Calculated properties

## B2 CsBr, at 4 GPa
PBEsol+D3 results
hole mass (harmonic mean over directions): 0.787 m_e

## zinc-blende BeSe [F-43m]
PBEsol results
hole mass (harmonic mean over directions): 0.351 m_e

## GaInN2 [R-3m]
WC results
remark: doubtful
hole mass (harmonic mean over directions): 0.594 m_e

## LaCu2 [P6/mmm], +0.8% uniaxial strain along [0001]
PBE results
volume: 21 Å³/atom
experiment: unstrained LaCu2 (P6/mmm): volume = 20.76 Å³/atom (diffraction)

## MgAg2Cd [Fm-3m]
rSCAN results
volume: 18 Å³/atom
experiment: volume = 18.29 Å³/atom (diffraction)

## MgCu2-type BaRh2
r²SCAN+SOC results
energy of formation: -0.2 eV/atom

## NbAl [I41/amd]
PBEsol results
resistivity from phonons at 300 K (in the basal plane): 35.11 μΩ cm
resistivity from phonons at 300 K (along c): 14.67 μΩ cm
electron-phonon coupling constant λ: 0.379
electrons' mean free path at 300 K: 5.882 nm

## rock-salt RbCl [Fm-3m], at 1 GPa
PBE+D3(BJ) results
volume: 34 Å³/atom
experiment: RbCl (Fm-3m) at ambient pressure: volume = 35.63 Å³/atom (diffraction)

## TiMoCu2 [P4mm]
PBEsol results
lowest optical phonon at the zone centre (negative if imaginary): 130.5 cm⁻¹

## c-BN, at 4 GPa
GW (G0W0@PBE) results
calculated smallest direct gap: 11.11 eV
experiment: BN (hexagonal (layered), P63/mmc): smallest direct gap = 6.42 eV (film, 300 K, photocurrent excitation spectroscopy)

## NaYS2 [R-3m]
PET-OMAD-S (machine-learned potential) results
volume: 22 Å³/atom
experiment: volume = 22.49 Å³/atom (302 K, diffraction)

## GaSb-I, -1% uniaxial strain along [001]
PBEsol results
bulk modulus: 53 GPa
experiment: unstrained GaSb (F-43m): bulk modulus = 56.14 GPa (298 K, isothermal)

## zinc-blende CdSe [F-43m], -2.4% uniaxial strain along [001]
bond-order (force field) results
volume: 27 Å³/atom
experiment: unstrained CdSe (P63mc): volume = 28.05 Å³/atom (diffraction)

## Al2BAs3 [I-4m2], -1.5% biaxial strain in the (110) plane
GW (G0W0@PBE) results
calculated band gap: 1.3 eV

## cubic ZnS, at 5 GPa
HSE06@PBE results
calculated smallest direct gap: 3.713 eV
experiment: ZnS (sphalerite, F-43m) at ambient pressure: band gap = 3.6 eV

## zinc-blende CdTe [F-43m], +1.5% biaxial strain in the (001) plane
HSE06@PBE results
calculated band gap: 1.3 eV
experiment: unstrained CdTe (F-43m): band gap = 1.44 eV (298 K)

## YAg [Pm-3m]
LDA results
volume: 22 Å³/atom
experiment: volume = 23.52 Å³/atom (diffraction)

## 2H-SiC
PET-MAD-S 1.6 (machine-learned potential) results
mean lattice thermal conductivity at 300 K: 465.1 W/(m K)
lattice thermal conductivity across the c axis at 300 K: 491.2 W/(m K)
lattice thermal conductivity along the c axis at 300 K: 413.0 W/(m K)
mean lattice thermal conductivity at 300 K with a single isotope of each element: 510.6 W/(m K)
experiment: SiC (4H, P63mc): thermal conductivity = 5 W/(cm K), thermal conductivity = 345 W/(m K) (single crystal, along c, 300 K, semi-insulating); SiC (6H, P63mc): thermal conductivity = 490 W/(m K) (single crystal, in the basal plane, 300 K, high purity)

## BaAgTeF [P4/nmm]
PBEsol results
hole mass (harmonic mean over directions): 0.447 m_e
shear modulus (Hill average): 18.02 GPa
Young's modulus (Hill average): 48.14 GPa
elastic constant C11: 93.50 GPa
elastic constant C12: 29.17 GPa

## ZrTiW2N4 [I-4m2]
PBE results
remark: doubtful: it includes the strain energy of another functional's geometry
energy of formation: -0.8 eV/atom

## Cd2HgSeTe2 [I-4m2]
PBEsol results
remark: without LO-TO splitting
top optical phonon: 167 cm-1

## zinc-blende GaP [F-43m]
LDA results
hole mass (harmonic mean over directions): 0.197 m_e
experiment: hole mass = 0.67 m_e (300 K)

## wurtzite AlN [P63mc]
PBEsol results
shear modulus (Hill average): 119.8 GPa
Young's modulus (Hill average): 300.2 GPa
highest zone-centre vibration of the computed cell: 719.0 cm⁻¹
Poisson's ratio (Hill average): 0.253
longitudinal speed of sound in a polycrystal: 10.55 km/s
transverse speed of sound in a polycrystal: 6.069 km/s
experiment: shear modulus = 135 GPa (isotropic average of measured elastic constants), Young's modulus = 345 GPa (bulk value), Poisson's ratio = 0.25 (ceramic, 298 K), longitudinal speed of sound = 10.72 km/s (ceramic, hot pressed, 1% porosity), transverse speed of sound = 6333 m/s (wurtzite)

## KH [Fm-3m]
PBEsol results
calculated smallest direct gap: 3.249 eV